| Crystal | Symmetry | System | Theory | Volume [Å³ per atom] | lab value |
|---|---|---|---|---|---|
| double perovskite Ba2ZnMoO6 | - | - | r2SCAN | 13 | - |
| Al1 Ti2 V1 | P4_2/mmc, tetragonal | - | r2SCAN | 16 | - |
| Ir4 Os1 Re1 Ru2 | Amm2, orthorhombic | - | r2SCAN | 14 | - |
| O6 Si1 Sn2 | P4_2/mnm, tetragonal | - | r2SCAN+rVV10 | 10 | - |
| O5 Sc2 W1 | C2/m, monoclinic | - | r2SCAN | 12 | - |
| Au1 Ca4 Sb3 | I-42d, tetragonal | - | r2SCAN | 29 | - |
| Cr4CH3 | Pm-3m, cubic | - | r2SCAN | 8 | - |
| Bi1 Co2 Hf1 | Fm-3m, cubic | - | r2SCAN+rVV10 | 16 | - |
| HfTiMn3SiH3 | R3m | - | PBEsol | 10 | - |
| Cr2 Ru1 S5 | C2/c, monoclinic | - | r2SCAN+rVV10 | 16 | - |
| CrCl2 | I41/a | - | r2SCAN+rVV10 | 23 | CrCl2 (Pnnm): volume = 22.88 Å³/atom (diffraction) |
| Al1 O4 P1 | P222_1, orthorhombic | - | r2SCAN | 14 | Al1 O4 P1 (P3121): volume = 12.89 Å³/atom (diffraction) |
| Hf1 Sb2 Ta1 Th2 | P-4m2, tetragonal | - | r2SCAN | 26 | - |
| Ca10Ni29H34 | P4/mmm | - | r2SCAN | 9 | - |
| In1 N5 Si3 | P2_1, monoclinic | - | r2SCAN | 12 | - |
| Ba1 Mo1 Se6 Sr2 | P-1, triclinic | - | r2SCAN | 29 | - |
| Be16 C10 Ta1 V2 | P4/mmm, tetragonal | - | r2SCAN | 7 | - |
| Au2 Cs2 Sn1 | Fdd2, orthorhombic | - | r2SCAN | 37 | - |
| SrCuScF6 | P-31c | - | r2SCAN | 15 | - |
| Fe4 Ga1 S8 | F-43m, cubic | - | PBEsol | 15 | - |
| W2As3 | C2/m | no spin | r2SCAN+rVV10 | 18 | - |
| As1 In3 S6 | R-3m, rhombohedral | - | r2SCAN+rVV10 | 23 | - |
| FeF3 | Cmcm | - | r2SCAN+U | 11 | FeF3 (R-3c): volume = 12.98 Å³/atom (diffraction) |
| Al3 Ir1 Mo1 | Cmcm, orthorhombic | - | r2SCAN | 14 | - |